First-principles data

Ni₂InSb (space group Pmma, #51); GGA-PBE; electronic density of states near the Fermi level (within about 0.2 eV) 0.467 states/eV per atom
PtCo₂Ni (space group P3m1, #156); r²SCAN; electronic density of states near the Fermi level (within about 0.2 eV) 0.728 states/eV per atom; mean Fermi speed 4.236 10⁵ m/s; spin polarization around the Fermi energy -58.26 %; max. atomic spin moment ms 1.963 μB
VI₂ (vanadium diiodide) (space group P-3m1, #164); PBE+D3(BJ); K0 23 GPa [experiment: bulk modulus = 27.4 GPa]
SiO₂ (silica) (space group P6₂22, #180); GW (G0W0@PBE); theoretical min. direct gap 8.855 eV [experiment: SiO2 (P42/mnm): optical gap = 8.75 eV (single crystal, 290 K, optical absorption threshold)]
CrMnB₄ (space group Pmmm, #47); r²SCAN (remark: not the ground state); theoretical band gap 0.00 eV
LuCrO3 (space group R-3c); SevenNet-0 (machine-learned potential); volume per atom 11.0 Å3/atom
VBr₂ (vanadium(II) bromide) (space group P-3m1, #164), same cell size and shape as VI₂; DFT-LDA; net magnetic moment μ 1.00 Bohr magnetons per atom
Y₃Si₆N₁₁ (space group P4bm, #100); r²SCAN; theoretical min. direct gap 3.559 eV